Within PET-OMat-S (machine-learned potential), ordered K₀.₅Na₀.₅TaS₃ in P4/mmm, No. 123 (at 8 GPa) is found to have a volume of 21.0 Å³ per atom.
Within MACE-MPA-0 (machine-learned potential), WVC2 in Pmm2 is found to have an energy of formation of -0.18 eV per atom.
ordered Ge₀.₇₅Si₀.₂₅ in P3m1, No. 156 was studied in GFN1-xTB (tight binding) (remark: without LO-TO splitting), where its top optical phonon equals 323 cm⁻¹.
Within MACE-MPA-0 (machine-learned potential), Mg₃InGaO₆ in R3m, No. 160 (-4.5% uniaxial strain along [0001], other dimensions held) is found to have an energy relative to the unstrained cell of 16.82 meV/atom and a uniaxial stress, positive in tension of -9.923 GPa.
Within DFT (PBE), RbBr in Fm3̄m, No. 225 (on the lattice of RbCl) is found to have a computed smallest direct gap of 4.751 eV. In experiments on unstrained RbBr (Fm-3m), the band gap is 7.2 eV.
CSi₂O₆ in C2, No. 5 was studied in LDA+U, where its hole mass (harmonic mean over directions) equals 2.774 m_e.
Within DFT (PBEsol), Cu4PAs in P4mm is found to have a density of 7.589 g/cm³, a mean distance to the nearest neighbour of 2.361 Å, a lattice constant a of 3.694 Å, a lattice constant c of 5.776 Å and a mean distance from the P site to its 9 nearest neighbours of 2.495 Å.
Within WC, BiSbO₃ in R3̄, No. 148 (remark: doubtful: it includes the strain energy of another functional's geometry) is found to have an energy of formation of -1.16 eV per atom.
Within DFT (PBEsol), SnGa2O4 in Ama2 is found to have an energy of formation of -1.74 eV per atom.
RuCo₂Pd in P4/mmm, No. 123 was studied in DFT (PBEsol) (remark: doubtful), where its energy of formation equals 0.27 eV per atom.
B2 CoAl was studied in DFT (PBEsol), where its volume equals 11.3 Å³ per atom.
Within PET-OMAD-S (machine-learned potential), YTaO4 in P-4m2 is found to have a volume of 11.2 Å³ per atom. In experiments on YTaO4 (P2/c), the volume is 12.21 Å³/atom (diffraction).
Ga₂AlP₃ in Cmc2₁, No. 36 (+1.6% biaxial strain in the (100) plane) was studied in revPBE (remark: doubtful), where its mean electron mass equals 0.36 electron masses.
Mo in Fm3̄m, No. 225 was studied in EAM (force field) (remark: doubtful: the cell is unstable against strain in DFT), where its bulk modulus equals 134 GPa. In the lab, Mo (cubic, Im-3m) shows a bulk modulus of 259.77 GPa (298 K).
Within DFT-LDA, Al₂Se₃ in R3, No. 146 is found to have a hole mass (harmonic mean over directions) of 1.123 m_e.
Ta₅C₆ in P6₃/mcm, No. 193 was studied in PET-OMat-S (machine-learned potential) (remark: without LO-TO splitting), where its top optical phonon equals 732 cm⁻¹.
Within rev-vdW-DF2, ordered Sc₁.₅Al₀.₅BN₃ in Cm, No. 8 is found to have a computed band gap of 1.70 eV.
Within PET-OMAD-S (machine-learned potential), In3Al2BN6 in P3m1 is found to have an energy of formation of -0.37 eV per atom.
GaAlO₃ in R3̄, No. 148 (at 4.5 GPa) was studied in DFT (PBEsol), where its mean electron mass equals 0.33 electron masses.
ordered Mg₀.₅Cd₀.₅Se in R3m, No. 160 was studied in DFT (PBE), where its computed smallest direct gap equals 1.134 eV.
ordered Hf₀.₂₅Ti₀.₇₅O₂ in Cmmm, No. 65 (+1% biaxial strain in the (001) plane) was studied in SevenNet-l3i5 (machine-learned potential), where its energy relative to the unstrained cell equals 2.219 meV/atom and its mean in-plane stress, positive in tension equals 3.131 GPa.
Ge3Si3N8 in R3 (-1% biaxial strain in the (10-10) plane) was studied in PET-OMat-S (machine-learned potential), where its energy relative to the unstrained cell equals 2.895 meV/atom and its mean in-plane stress, positive in tension equals -4.425 GPa.
Within DFT (PBEsol), CsCl-type CsBr is found to have a static permittivity of 8.0. In experiments on it, the static permittivity is 6.38 (CsCl structure, 298 K, at 1.6 kHz).
Within PET-MAD-S 1.6 (machine-learned potential), Al₂NP in P3m1, No. 156 (+2% biaxial strain in the (0001) plane, other dimensions held) is found to have an energy relative to the unstrained cell of 9.362 meV/atom and a mean in-plane stress, positive in tension of 4.748 GPa.
Ir₂NiCuAl₄ in Cmmm, No. 65 (-1.2% uniaxial strain along [010]) was studied in DFT (PBEsol), where its computed band gap equals 0.00 eV.
MgPtO₂ in R3̄m, No. 166 (+1% uniaxial strain along [11-20]) was studied in DFT (PBE), where its lattice constant c equals 18.36 Å, its density equals 8.919 g/cm³, its mean distance to the nearest neighbour equals 1.966 Å, its shortest distance from Pt to its first shell of neighbours equals 1.939 Å, its longest distance from Pt to its first shell of neighbours equals 1.939 Å and its mean transverse strain equals -0.293 %.
Within DFT (PBE), MnFePt6 in P4/mmm (+2% biaxial strain in the (001) plane) is found to have a volume of 15.3 Å³ per atom.
BN in P6̄m2, No. 187 (+3% biaxial strain in the (0001) plane) was studied in HSE06@PBE, where its computed band gap equals 5.46 eV. Experimentally, unstrained BN (P-6m2) has an optical gap of 6.04 eV (deep-UV cryogenic micro-photoluminescence of the exciton).
Within PBEsol+D3(BJ)-ATM, Al2PAs in P3m1 (+2.4% shear strain between [0001] and [1-100]) (remark: doubtful) is found to have a mean electron mass of 0.35 electron masses.
rutile TiO₂ in P4₂/mnm, No. 136 was studied in rSCAN, where its computed smallest direct gap equals 2.188 eV. Experimentally, TiO2 (P42/mnm) has a smallest direct gap of 3.2 eV (rutile).
HgSnSe₂ in R3̄m, No. 166 was studied in DFT (PBE), where its volume equals 25.8 Å³ per atom.
Within DFT (r2SCAN), Sr₂TiN₂Br₂ in I4/mmm, No. 139 (at 20 GPa) is found to have a computed band gap of 0.50 eV.